Simulation summary

| crystal | symmetry | system | method | remark | result | measured |
|---|---|---|---|---|---|---|
| K1 S2 Y1 | No. 166 | (0001) plane strained biaxially by +1.5%, remaining dimensions unchanged | PW91 | - | total energy per atom referenced to zero strain 3.931 meV per atom; average in-plane normal stress (+ tensile, − compressive) 1.641 GPa | - |
| half-Heusler LiZnP | - | -0.75% axial strain in the [111] direction | r2SCAN+rVV10 | - | total energy per atom referenced to zero strain 0.405 meV per atom; uniaxial stress (tension positive) -1.056 GPa | - |
| 1T-PdTe₂ | - | biaxial ε∥ = -2.4%, (0001) plane | PET-MAD-S 1.6 (machine-learned potential) | - | total energy per atom referenced to zero strain 9.725 meV per atom; average in-plane normal stress (+ tensile, − compressive) -2.537 GPa | - |
| delafossite CuGaO2 | R-3m | +2% biaxial strain in the (0001) plane, other dimensions held | PET-OMAD-S (machine-learned potential) | - | total energy per atom referenced to zero strain 8.283 meV per atom; average in-plane normal stress (+ tensile, − compressive) 5.829 GPa | - |
| Ca1 Mg2 Sb2 | No. 164 | biaxial ε∥ = +1%, (0001) plane | PET-OMAD-S+D3(BJ) (machine-learned potential) | - | total energy per atom referenced to zero strain 1.656 meV per atom; average in-plane normal stress (+ tensile, − compressive) 0.985 GPa | - |
| vacancy-ordered double perovskite Cs₂TeI₆ | - | biaxial ε∥ = +2.4%, (001) plane | DFT-PBEsol | - | total energy per atom referenced to zero strain 2.033 meV per atom; average in-plane normal stress (+ tensile, − compressive) 0.296 GPa | - |
| alpha-Sn | No. 227 | biaxial ε∥ = +0.8%, (110) plane | PET-OMat-S (machine-learned potential) | - | total energy per atom referenced to zero strain 0.932 meV per atom; average in-plane normal stress (+ tensile, − compressive) 0.488 GPa | - |
| O3 Pb1 Ti1 | No. 99 | biaxial ε∥ = +0.75%, (001) plane | DFT-PBEsol | - | total energy per atom referenced to zero strain 0.689 meV per atom; average in-plane normal stress (+ tensile, − compressive) 1.212 GPa; vL (polycrystal) 4.490 km s⁻¹; polycrystalline shear wave velocity 2.539 km s⁻¹; Debye temperature from elastic constants 362.4 K | unstrained O3 Pb1 Ti1 (P4mm): Debye temperature = 337 K (polycrystal, calorimetric, specific heat) |
| zinc-blende CdTe | - | biaxial ε∥ = -1.5%, (001) plane | PET-OMAD-S (machine-learned potential) | - | total energy per atom referenced to zero strain 1.956 meV per atom; average in-plane normal stress (+ tensile, − compressive) -0.605 GPa | - |
| wurtzite BeO | P63mc | -1.5% biaxial strain in the (0001) plane, other dimensions held | DFT-PBEsol | - | total energy per atom referenced to zero strain 6.198 meV per atom; average in-plane normal stress (+ tensile, − compressive) -9.054 GPa | - |
| Be1 Se1 Te1 Zn1 | No. 156 | biaxial ε∥ = -0.75%, (0001) plane | DFT-PBEsol | - | total energy per atom referenced to zero strain 1.183 meV per atom; average in-plane normal stress (+ tensile, − compressive) -1.065 GPa | - |
| AgCd | Pm-3m | +2.4% uniaxial strain along [111] | DFT (LDA) | doubtful | total energy per atom referenced to zero strain 4.503 meV per atom | - |